DFT results

compound; space group; case; theory; remark; result; measured
Zr2GaSb3; #115; (111) facet; r2SCAN; -; surface formation energy 1.07 J m-2; -
Pt3Rh4Se13; #147; -; r²SCAN+rVV10; -; net magnetization 0.00 Bohr magnetons per atom; -
CoTi2Ta3O12; Cmm2; -; r2SCAN; -; "mass density 7.33 g cm⁻³; cohesive energy of the solid 6.95 eV per atom"; -
Zr2MoBCN; Cmcm; -; r2SCAN; -; ΔEf -1.20 eV per atom; -
TlZnScSe3; #186; -; HSE06; -; cell volume per atom 25.4 Å³/atom; -
YMnGe; P4/nmm; -; r2SCAN; -; cell volume per atom 20.0 Å³/atom; YMnGe (Pnma): volume 19.69 Å³/atom (diffraction)
LaTe3 (lanthanum tritelluride); #63; -; r²SCAN+rVV10; -; "E_exf 22.4 meV Å⁻²; exfoliation energy per unit area without the van der Waals term 5.7 meV Å⁻²"; -
cubic La2O3; Ia-3; -; HSE06; without LO-TO splitting; ω_max(Γ) 520 cm^-1; La2O3 (P-3m1): highest zone-centre phonon 408 cm⁻¹ (single crystal, Raman spectroscopy)